DFT results

compound; symmetry; case; theory; remark; result; expt.
CoNiAl3; Imm2; -1% biaxial strain in the (100) plane; LDA; -; N(E) within ~0.2 eV of EF 0.607 states/eV per atom; -
Cr4AuGeC2; P-6m2; -; HSE06; -; "N(E) within ~0.2 eV of EF 0.482 states/eV per atom; G_VRH 89.23 GPa; VRH Young's modulus 236.2 GPa; elastic stiffness constant C11 384.3 GPa; elastic stiffness constant C12 149.6 GPa; elastic stiffness constant C13 150.5 GPa"; -
intermetallic BaAgAl2; R-3m; -; MS-PBEl; -; "N(E) within ~0.2 eV of EF 0.766 states/eV per atom; Fermi velocity averaged over the Fermi surface 4.285 10⁵ m/s"; -
intermetallic Ti3AuIn2; P4/mmm; -; LDA; -; N(E) within ~0.2 eV of EF 0.951 states/eV per atom; -
intermetallic Nb2Cu; P63/mmc; -; WC; -; N(E) within ~0.2 eV of EF 0.919 states/eV per atom; -
SrY4Se5; R-3m; -; vdW-DF3-opt2; -; N(E) within ~0.2 eV of EF 0.399 states/eV per atom; -
Mn2Co3NiAu2N; Fmm2; -0.75% biaxial strain in the (001) plane; HSE06; -; "N(E) within ~0.2 eV of EF 0.345 states/eV per atom; degree of spin polarisation around EF -43.64 %; maximum atom-resolved spin moment 3.659 μB"; -
indium aluminum phosphide In2AlP3; C2/m; (001)-plane biaxial strain: +0.75%; WC; -; "N(E) within ~0.2 eV of EF 0.317 states/eV per atom; mean biaxial stress (tension positive) 0.875 GPa"; -
intermetallic Nb2Co3Al; P4/mmm; (110)-plane biaxial strain: +1.5%; LDA; -; N(E) within ~0.2 eV of EF 0.899 states/eV per atom; -
La4As2SSe2; C2/m; -1% strain applied along the [010] axis; PBEsol; -; "N(E) within ~0.2 eV of EF 0.393 states/eV per atom; strain energy Es 0.618 meV/atom; stress along the uniaxial loading direction (positive for tension) -0.683 GPa"; -
Zr2SSe3; Cm; -; rVV10; doubtful: it relaxed to a cell whose proportions differ from the given one's by over 8%; "N(E) within ~0.2 eV of EF 0.498 states/eV per atom; G_VRH 34.98 GPa; VRH Young's modulus 91.92 GPa; νH 0.314"; -
intermetallic Ti5Rh; C2/m; [001], [010] shear strain component = +1.12%; PBEsol; -; "N(E) within ~0.2 eV of EF 1.425 states/eV per atom; strain energy Es 0.411 meV/atom; tangential stress 0.747 GPa"; -
Hf2Ru2SiGe3; Amm2; -; PBEsol; -; N(E) within ~0.2 eV of EF 0.311 states/eV per atom; -
copper chloride CuCl2; -; 2D sheet, uniaxially strained in-plane by -2.4%, normal to a shortest lattice vector; LDA; -; "N(E) within ~0.2 eV of EF 1.060 states/eV per atom; maximum atom-resolved spin moment 0.000 μB"; -
intermetallic KAl6; Pm-3m; -; r2SCAN; -; "N(E) within ~0.2 eV of EF 0.559 states/eV per atom; elastic stiffness constant C11 63.55 GPa; elastic stiffness constant C12 16.27 GPa; elastic stiffness constant C44 0.62 GPa"; -
W3Ni4; I4/mmm; -; LDA; -; N(E) within ~0.2 eV of EF 0.945 states/eV per atom; -
ytterbium palladium boride YbPd3B2; P6/mmm; -; TPSS; -; N(E) within ~0.2 eV of EF 0.379 states/eV per atom; -
intermetallic NbWMo; C2/m; -; OFR2; doubtful: the average over energy may be far from the value at the Fermi level itself, and can even change the other way; N(E) within ~0.2 eV of EF 0.493 states/eV per atom; -
Ru7Sn3; C2/m; -; HSE12s; -; N(E) within ~0.2 eV of EF 0.365 states/eV per atom; -
PSeO; I4/mmm; -; PBEsol; -; N(E) within ~0.2 eV of EF 0.164 states/eV per atom; -
intermetallic Ti2Ru2In; P4/mbm; -; PBEsol; -; N(E) within ~0.2 eV of EF 0.887 states/eV per atom; -
intermetallic Sr4CaZn; P4/mmm; -; r2SCAN; -; "N(E) within ~0.2 eV of EF 1.157 states/eV per atom; G_VRH 8.23 GPa; VRH Young's modulus 21.04 GPa; elastic stiffness constant C11 29.90 GPa; elastic stiffness constant C12 5.43 GPa; elastic stiffness constant C13 12.10 GPa"; -
intermetallic MnSn2; I4/mcm; +2.4% strain applied along the [001] axis; PBEsol; -; "N(E) within ~0.2 eV of EF 0.571 states/eV per atom; degree of spin polarisation around EF -31.53 %; maximum atom-resolved spin moment 2.270 μB; MCA energy (positive for easy-axis anisotropy) -0.142 meV/atom; MAE density (easy axis if positive) -1.199 MJ/m³; orbital magnetic moment of the most magnetic element 0.037 μB"; unstrained MnSn2 (I4/mcm): ordered moment 2.33 μB (for Mn, neutron diffraction)
Ni2SSe2; R-3m; -; r2SCAN+rVV10; -; N(E) within ~0.2 eV of EF 0.624 states/eV per atom; -